Calculated properties

Within PET-OMat-S (machine-learned potential), Pt$_{2}$Ni$_{4}$FeMn (P-4m2) is found to have an elastic modulus C$_{44}$ of 118.2 GPa.

1T-SnSSe was studied in MACE-MPA-0+D3(BJ) (machine-learned potential), where its elastic modulus C$_{44}$ equals 9.24 GPa.

cubic ZrN was studied in DFT-PBEsol, where its elastic modulus C$_{44}$ equals 124.7 GPa, its ν$_{VRH}$ equals 0.249, its polycrystalline longitudinal sound velocity equals 8.104 km/s, its transverse acoustic velocity v$_{T}$ in polycrystalline form equals 4.683 km/s and its Debye temperature (elastic) equals 680.1 K. When ZrN (Fm-3m) is measured, the C44 is 138 GPa (rock salt), the Poisson's ratio is 0.25 and the Debye temperature is 515 K (calorimetric, heat capacity).

Within Stillinger-Weber (force field), Cd4HgTe5 (P3m1) is found to have an elastic modulus C$_{44}$ of 16.92 GPa, a ν$_{VRH}$ of 0.308, a polycrystalline longitudinal sound velocity of 3.272 km/s, a transverse acoustic velocity v$_{T}$ in polycrystalline form of 1.723 km/s and a Debye temperature (elastic) of 177.2 K.

Co$_{3}$MgO$_{4}$ (P3m1) was studied in PET-OMat-S (machine-learned potential), where its elastic modulus C$_{44}$ equals 24.57 GPa.

Within Stillinger-Weber (force field), Cd2SeTe (P3m1) is found to have an elastic modulus C$_{44}$ of 22.52 GPa, a ν$_{VRH}$ of 0.281, a polycrystalline longitudinal sound velocity of 3.701 km/s, a transverse acoustic velocity v$_{T}$ in polycrystalline form of 2.042 km/s and a Debye temperature (elastic) of 216.3 K.

Within PET-OMat-S (machine-learned potential), Al$_{2}$W$_{3}$Hf$_{3}$C$_{4}$ (P3m1) is found to have an elastic modulus C$_{44}$ of 148.9 GPa.

Within PET-OMat-S (machine-learned potential), TaTiZrN$_{3}$ (P3m1) is found to have an elastic modulus C$_{44}$ of 171.4 GPa.